Simulation summary

Au5Zn4Ge in P4/mmm
functional: DFT (PBEsol)
cell volume per atom: 15.8 Å^3/atom

V₂CdBr₆ in C2/m
functional: SevenNet-l3i5+D3(BJ) (machine-learned potential)
remark: not the ground state
cell volume per atom: 26.3 Å^3/atom

Sn₂Si₅C in Cm
functional: PET-OMAD-S (machine-learned potential)
cell volume per atom: 20.0 Å^3/atom

KRhSe₂ in R3m
functional: r2SCAN meta-GGA
cell volume per atom: 23.0 Å^3/atom

Pd2Pt8Ag in C2/m
functional: r2SCAN meta-GGA
cell volume per atom: 15.4 Å^3/atom

Ni₁₀Au₂InCo₃ in Pmmm
functional: r2SCAN meta-GGA
cell volume per atom: 12.2 Å^3/atom

PtCo₂CuAl₄ in I4/mmm
functional: r2SCAN meta-GGA
cell volume per atom: 12.7 Å^3/atom

ThZr₂O₆ in C2/m
functional: SevenNet-0 (machine-learned potential)
cell volume per atom: 15.1 Å^3/atom

Li₂CaI₄ in C2/m
functional: HSE06 hybrid DFT
cell volume per atom: 37.4 Å^3/atom

ordered Cs₀.₅K₀.₅CN₅O₂ in P1
functional: DFT (PBEsol)
cell volume per atom: 15.5 Å^3/atom

ordered KNi₂Te₀.₅Se₁.₅ in Amm2
functional: SevenNet-0 (machine-learned potential)
remark: doubtful: it relaxed to a cell whose proportions differ from the given one's by over 8%
cell volume per atom: 22.3 Å^3/atom

TiSe₂O₆ in P2₁/c
functional: r2SCAN meta-GGA
cell volume per atom: 14.1 Å^3/atom
expt.: volume = 13.75 Å³/atom (diffraction)

MgY₂MnB in P4/mmm
functional: DFT (PBEsol)
cell volume per atom: 20.6 Å^3/atom

LaYMg₂Cd₄ in P4/mmm
functional: DFT (PBEsol)
cell volume per atom: 23.5 Å^3/atom

HfSnS2SeTe in P1
functional: r²SCAN+D3(BJ)
cell volume per atom: 26.3 Å^3/atom

InGaB2As2P2 in P1
functional: MACE-MPA-0+D3(BJ) (machine-learned potential)
cell volume per atom: 17.5 Å^3/atom

SnPb₇S₂Se₂Te₄ in I4mm
functional: PET-OMat-S (machine-learned potential)
cell volume per atom: 32.0 Å^3/atom

CsNaHgF₆ in P312
functional: SevenNet-l3i5 (machine-learned potential)
cell volume per atom: 21.8 Å^3/atom

ZrNiPt₇ in Fmm2
functional: EAM (force field)
cell volume per atom: 15.4 Å^3/atom

ordered GaP₀.₄As₀.₆ in Imm2
functional: DFT (PBEsol)
cell volume per atom: 21.6 Å^3/atom

Y₄BSe₂S in Cmmm
functional: HSE06 hybrid DFT
cell volume per atom: 22.3 Å^3/atom

Ba₂Pd₆CuP in R-3m
functional: PET-OMat-S (machine-learned potential)
cell volume per atom: 21.2 Å^3/atom

ordered MgTe₀.₇₅S₀.₂₅ in Cm
functional: HSE06 hybrid DFT
cell volume per atom: 30.5 Å^3/atom

Ni₇As₂Te in I4/mmm
functional: PET-OMat-S (machine-learned potential)
cell volume per atom: 13.4 Å^3/atom